Calculations on Hf3W2ReGe3 (space group Amm2) with r²SCAN with the coupling to phonons yield a Sommerfeld coefficient γ in r2SCAN of 39.43 mJ/(mol K²).
With r²SCAN+rVV10, we obtain for K4O(O2) (space group C2/m) a formation energy of -1.2 eV/atom.
With HSE06, we obtain for Sr3Au2O6 (space group P1) a computed least direct gap of 2.71 eV.
Calculations on SrTiCl6 (space group R-3) with r²SCAN+rVV10 with independent particles and HSE06's gap, at 589 nm yield a birefringence at 589 nm, if that lies below the direct gap of 0.004 and a refractive index at 589 nm, if that lies below the direct gap of 2.07.
With r2SCAN, we obtain for LaTc3Si2 (space group P6/mmm) a volume of 17 Å³/atom.
With r2SCAN, we obtain for YAgS2 (space group Pnma) a volume of 23 Å³/atom.
Calculations on Ac2MgSnO6 (space group R-3) with r2SCAN yield a density of 8.55 g/cm³, an energy above competing phases of -56 meV/atom and a cohesive energy of 5.98 eV/atom.
Calculations on TiNbSbO6 (space group Cc) with an independent-particle absorption spectrum (r²SCAN, shifted to HSE06's gap) yield a birefringence at 589 nm of 0.094, a refractive index at 589 nm of 2.44 and a computed height of the onset of absorption above the band gap of 0.08 eV.
With r2SCAN, we obtain for K2ZrV2O8 (space group P-3) a density of 2.85 g/cm³, an energy above competing phases of 13 meV/atom and a cohesive energy of 5.84 eV/atom.
With anisotropic Eliashberg theory in PBEsol, we obtain for cubic Laves phase HfMo2 a superconducting temperature by anisotropic Eliashberg theory of 0.0 K. In the lab, HfMo2 (hP24 (Ni2Mn type), P63/mmc) shows a superconducting temperature of 0.05 K.
Calculations on LiBeBr3 (space group C2/m) with r²SCAN+rVV10 yield a magnetic moment of 0.0 μB/atom.
Calculations on Cs2NaBiBr6 (space group Fm-3m) with PBEsol yield a formation energy of -1.4 eV/atom.
With r2SCAN, we obtain for Li2TiN2 (space group P-3m1) a magnetic moment of 0.0 μB/atom.
Calculations on Li3Ge2Cl7 (space group P-1) with HSE06 yield a computed band gap of 4.0 eV.
Calculations on PtHfSe2S2 (space group P-3m1) with r²SCAN+D4 yield a volume of 23 Å³/atom.
With HSE06, we obtain for NH4AgMoS4 (space group I-4) a computed band gap of 2.0 eV.
With r2SCAN, we obtain for SrCaPb2S4 (space group P4mm) a volume of 26 Å³/atom.
With r2SCAN, we obtain for SrMg2Al2N4 (space group P4/m) a formation energy of -1.3 eV/atom.
With PBEsol, harmonic, we obtain for CuAlTe2 (copper aluminum ditelluride) (space group I-42d) (element: Te) a root-mean-square displacement of Te along one axis at 298 K by PBEsol of 0.105 Å.
Calculations on Na2La2Ti3O10 (space group I4/mmm) with r2SCAN yield a volume of 12 Å³/atom. Experimentally, it has a volume of 12.36 Å³/atom (diffraction).
With r²SCAN+rVV10, we obtain for Tl3(BH4)Br2 (space group C222) a formation energy of -0.4 eV/atom.
With r²SCAN+rVV10, we obtain for CsAgP2 (space group Pcca) a computed least direct gap of 0.78 eV.
With Boltzmann equation in PET-MAD, on a structure that the potential relaxed and DFT didn't, we obtain for CuZn2GaS4 (space group Pmn2_1) (temperature: 300) a mean lattice thermal conductivity at 300 K by the Boltzmann equation in a learned potential of 12.53 W/(m K), a lattice thermal conductivity in its best direction at 300 K by the Boltzmann equation in a learned potential of 12.97 W/(m K), a lattice thermal conductivity in its worst direction at 300 K by the Boltzmann equation in a learned potential of 12.15 W/(m K), a ratio of the best direction's lattice thermal conductivity to the worst's at 300 K by the Boltzmann equation in a learned potential of 1.07, a mean lattice thermal conductivity with one isotope of each element at 300 K by the Boltzmann equation in a learned potential of 12.72 W/(m K) and a mean width of the phonons, as a share of their frequency, at 300 K by the Boltzmann equation in a learned potential of 2.5 %.
Calculations on CuAsO3 (space group R3c) (nonmagnetic calculation) with r2SCAN yield a density of 5.65 g/cm³, a cohesive energy of 3.89 eV/atom and a states at Fermi level of 0.187 per eV per atom.